Benchmark for C20H6F8N6O6 (P-1)

### Volume
| source | value | notes |
|---|---|---|
| experiment | 11.23 Å³/atom | 173 K, diffraction |
| r2SCAN+rVV10 | 10.56 Å³/atom | calculated |